Computed values

Within r2SCAN+rVV10, TmYH2Br4 in P-6m2 is found to have a formation energy per atom of -1.75 eV per atom.

Within r2SCAN+U, monoclinic Sr8Mg3FeMo4O24 in C2/m, #12 is found to have a formation energy per atom of -2.79 eV per atom.

Within r2SCAN, TiIr2Cu in P4/mmm is found to have a formation energy per atom of -0.56 eV per atom.

triclinic MnVF6 in P-1, #2 was studied in r2SCAN+U, where its formation energy per atom equals -3.02 eV per atom.

Within r2SCAN+rVV10, cubic InSnBi in F-43m, #216 is found to have a formation energy per atom of 0.15 eV per atom.

triclinic C11H11BrS3Si in P-1, #2 was studied in r2SCAN+rVV10, where its formation energy per atom equals 0.00 eV per atom.

monoclinic Ca3La2YTe6 in C2/m, #12 was studied in r2SCAN+rVV10, where its formation energy per atom equals -1.80 eV per atom.

Within r2SCAN, monoclinic La2Rh2Ga3 in C2/m, #12 is found to have a formation energy per atom of -0.81 eV per atom.

Within r2SCAN, orthorhombic Mg4Co in Ibam, #72 is found to have a formation energy per atom of 0.09 eV per atom.

Within r2SCAN+rVV10, monoclinic K2CeScSe4 in P2/m, #10 is found to have a formation energy per atom of -1.93 eV per atom.

Within r2SCAN, orthorhombic SrLuCuSe3 in Cmcm, #63 is found to have a formation energy per atom of -1.75 eV per atom.

Within r2SCAN+rVV10, Ga2HfBr4Cl2 in C2/m is found to have a formation energy per atom of -1.26 eV per atom.

monoclinic K2CdCrCl6 in P21/c, #14 was studied in r2SCAN+U+rVV10, where its formation energy per atom equals -1.72 eV per atom.

Within r2SCAN, TaCoAu in Cmcm is found to have a formation energy per atom of -0.07 eV per atom.

Sr8Mg2Ag in C2/m was studied in r2SCAN, where its formation energy per atom equals -0.02 eV per atom.

Within r2SCAN, rhombohedral Sc4Co2Ni in R-3m, #166 is found to have a formation energy per atom of -0.22 eV per atom.

Within r2SCAN, LaPtP in P63/mmc is found to have a formation energy per atom of -1.55 eV per atom.

Within r2SCAN, Mn2CuAl3 in P4/mmm is found to have a formation energy per atom of -0.29 eV per atom.

cubic ScMgPtIn in F-43m, #216 was studied in r2SCAN, where its formation energy per atom equals -0.73 eV per atom.

orthorhombic MgAl in Pmma, #51 was studied in r2SCAN, where its formation energy per atom equals 0.02 eV per atom.

tetragonal Ta4Nb5Rh in P4/mmm, #123 was studied in r2SCAN, where its formation energy per atom equals -0.10 eV per atom.

hexagonal KAmO2(CO3) in P63/mmc, #194 was studied in r2SCAN, where its formation energy per atom equals -2.17 eV per atom.

Within r2SCAN, rhombohedral Fe3Se8 in R-3, #148 is found to have a formation energy per atom of -0.20 eV per atom.

Within r2SCAN, Cs2AgCuF6 in I4/mmm is found to have a formation energy per atom of -2.24 eV per atom.

KAlH4 in I41/a was studied in r2SCAN, where its formation energy per atom equals -0.27 eV per atom. Experiment gives KAlH4 (Pnma) a formation enthalpy of -166.6 kJ/mol.

orthorhombic Ca2ScZn3 in Cmmm, #65 was studied in r2SCAN, where its formation energy per atom equals -0.27 eV per atom.

Within r2SCAN, tetragonal Mg2Au3Sn in P4/mmm, #123 is found to have a formation energy per atom of -0.39 eV per atom.

Within r2SCAN+rVV10, orthorhombic LiBaCeSe3 in Cmcm, #63 is found to have a formation energy per atom of -2.11 eV per atom.

CuPuBr5 in C2/c was studied in r2SCAN+U+rVV10, where its formation energy per atom equals -1.23 eV per atom.

Within r2SCAN+U+rVV10, monoclinic CuGa2(SeO3)4 in P21/c, #14 is found to have a formation energy per atom of -1.22 eV per atom.

Within r2SCAN, tetragonal ScPd6Te in P4/mmm, #123 is found to have a formation energy per atom of -0.53 eV per atom.

Within r2SCAN+rVV10, monoclinic BaGaAs2 in C2/c, #15 is found to have a formation energy per atom of -0.81 eV per atom.